Within MACE-MPA-0 (machine-learned potential), SnGe3 (P63mc) (-1% biaxial strain in the (0001) plane) is found to have a lowest zone-centre optic mode frequency (negative when imaginary) of 42.87 1/cm. hcp Zn (P6_3/mmc) was studied in DFT-PBEsol, where its average volume per atom equals 14.2 Å^3/atom. In experiments on Zn (P63/mmc), the volume is 15.21 Å³/atom (diffraction). RuCo (P3m1) was studied in SevenNet-l3i5 (machine-learned potential), where its average volume per atom equals 12.6 Å^3/atom. O4SiSn (Pmn2_1) ((100)-plane biaxial strain: +0.75%) was studied in DFT-PBEsol, where its maximum first-shell bond length around tin equals 2.102 Å and its strain perpendicular to the (100) plane equals -0.491 %. Within DFT-PBE, PbSc2B2S7 (R32) is found to have an enthalpy of formation of -0.87 eV per atom. MnO3Sb (R3m) ((0001)-plane biaxial strain: -1%) was studied in MACE-MPA-0 (machine-learned potential), where its average volume per atom equals 13.1 Å^3/atom. A 2D sheet of S2W (in-plane εxx = εyy = +1.5%) was studied in DFT (LDA), where its lowest zone-centre optic mode frequency (negative when imaginary) equals 296.1 1/cm. Within DFT-PBEsol, HgPbSSe (Pmm2) (P = 6 GPa) is found to have an average volume per atom of 22.5 Å^3/atom. Within DFT-PBEsol, FePdSe2Te2 (P2/m) is found to have a DOS within ~0.2 eV of EF of 0.698 states/eV per atom, a spin polarisation in the vicinity of the Fermi level of -47.15 % and a largest single-site spin moment (m_max) of 0.912 Bohr magnetons. Within DFT-PBE, NaSn2 (Fd-3m) is found to have an average volume per atom of 30.9 Å^3/atom. In experiments on NaSn2 (C2/m), the volume is 28.91 Å³/atom (150 K, diffraction). NaNdO2 (I4_1/amd) was studied in MACE-MPA-0 (machine-learned potential) (remark: not the ground state), where its lowest zone-centre optic mode frequency (negative when imaginary) equals 81.40 1/cm. Al3As2In3Sb4 (Cm) (+0.75% uniaxial strain parallel to [001]) was studied in DFT-PBE, where its lattice parameter along the a axis equals 19.22 Å, its length of lattice vector b equals 4.439 Å, its c-axis length equals 8.976 Å, its mass density equals 4.747 g/cm3, its average distance from each atom to its closest neighbor equals 2.667 Å and its shortest center-to-vertex distance in the Al coordination polyhedron equals 2.592 Å. Within PBEsol0, GeMnO6Sr2 (P-3m1) (P = 3 GPa) (remark: not the ground state) is found to have a calculated bandgap of 4.64 eV. GeSSe (P3m1) was studied in DFT (LDA), where its DOS within ~0.4 eV of EF equals 0.225 states/eV per atom. Cd2MgTe4Zn (Cm) ((001)-plane biaxial strain: -1%) was studied in GLLB-SC, where its calculated bandgap equals 1.89 eV. O3P2 (Fd-3m) was studied in r2SCAN+D3(BJ), where its average volume per atom equals 16.5 Å^3/atom. In experiments on O3P2 (P21/m), the volume is 16.60 Å³/atom (diffraction). westerveldite (AsFe) ((100)-plane biaxial strain: -0.75%) was studied in LAK, where its magnetization M equals 0.00 μ_B/atom. DyLaNi2C4 (Amm2) was studied in DFT-PBEsol, where its calculated bandgap equals 0.00 eV. CuNiRh (Fmm2) was studied in DFT-PBE, where its average volume per atom equals 12.7 Å^3/atom. Ge2O6Ti (C2) was studied in DFT-PBEsol, where its static dielectric constant κ equals 6.7. Within HSE06@PBE, Ga2Te3 (Cc) is found to have a calculated Eg (direct) of 1.365 eV. Within DFT (r2SCAN), N2OSiTi (Cc) ((010)-plane biaxial strain: +1.2%) is found to have an E_strain of 2.402 meV per atom and a mean biaxial stress (tension positive) of 2.412 GPa. BaCaTiO4 (I4mm) was studied in MACE-MPA-0 (machine-learned potential) (remark: without LO-TO splitting), where its highest Γ-point phonon frequency equals 593 1/cm. CrO3Ti (R32) ((0001)-plane biaxial strain: +1%) was studied in DFT-PBE, where its magnetization M equals 0.40 μ_B/atom.